DFT results

Sc-Ir-Cu compound Sc2IrCu in P4/mmm, neutral iridium vacancy, 32-atom cell, from the pure elements; r2SCAN meta-GGA; E_form: 2.67 eV
Nb-Mo-Ir compound NbMo5Ir2 in P-4m2, neutral niobium vacancy, 32-atom cell; DFT (PBEsol); N(E) within ~0.4 eV of EF: 1.000 states/eV per atom
Y2Pt3Cu in P63/mmc, La substituting for Y, 1 in 12; DFT (PBEsol); substitutional energy: 0.38 eV
zirconium tin oxide (ZrSnO4) in C2/c; SevenNet-0 (machine-learned potential); volume per atom: 12.0 A^3/atom
barium calcium telluride (Ba3CaTe4) in P2/c, neutral barium vacancy (site 2 of 3), 32-atom cell, from the pure elements; r2SCAN+D4 (remark: doubtful: it includes the strain energy of another functional's geometry); E_form: 6.66 eV
titanium niobium tungsten oxide (TiNbWO8) in Amm2, substitutional zirconium on the niobium site, 1 in 4; DFT (PBEsol) (remark: doubtful: two programs disagree under PBEsol); substitutional energy: 0.36 eV
Ni-Ti compound NiTi in I4/mmm; r2SCAN meta-GGA; volume per atom: 13.4 A^3/atom; vs expt.: NiTi (P21/m): volume 13.64 Å³/atom (diffraction)
(110)-oriented pyrite-type GeN2 surface, 9.9 Å film; PET-OMat-S (machine-learned potential); surface energy σ: 1.97 J m⁻²
lutetium scandium carbide (Lu3ScC3) in Cc; PET-OMat-S (machine-learned potential); E_f: -0.43 eV atom⁻¹
TiW2 in I4/mmm, (001) surface, 19.0 Å film; WC; N(E) within ~0.2 eV of EF: 1.102 states/eV per atom
magnesium palladium antimonide (Mg2Pd3Sb) in P-3m1; PET-MAD-S 1.6 (machine-learned potential) (remark: without LO-TO splitting); top zone-centre optical mode: 251 cm-1
strontium calcium silicide (Sr9CaSi6) in C2/m, neutral strontium vacancy (site 2 of 3), 32-atom cell, from the pure elements; MACE-MPA-0 (machine-learned potential); E_form: 1.71 eV
Pb2SSe in Pmmm, neutral Se-on-Pb antisite (next to 6 Se), 24-atom cell; DFT (PBEsol) (remark: doubtful); net spin magnetization integrated over the cell: 0.156 μB; highest spin moment of any atom: 0.054 μB
Sc8BiSbSe6 in Cmmm; HSE06 hybrid DFT; theoretical band gap Eg: 0.00 eV
V-Mo-Au compound V2MoAu in P4/mmm, neutral vanadium on the gold site, 32-atom cell, from the pure elements; r2SCAN meta-GGA; E_form: -0.02 eV
Mg2MnI4Br2 in C2/m; r2SCAN+rVV10; modulus of rigidity (Hill average): 10.20 GPa; Hill-averaged Young's modulus: 25.80 GPa; highest spin moment of any atom: 4.603 μB; mixing enthalpy with respect to P-31m Mg2MnI6 and P-31m Mg2MnBr6: 8.821 meV per atom; Poisson's ratio (Voigt–Reuss–Hill average): 0.265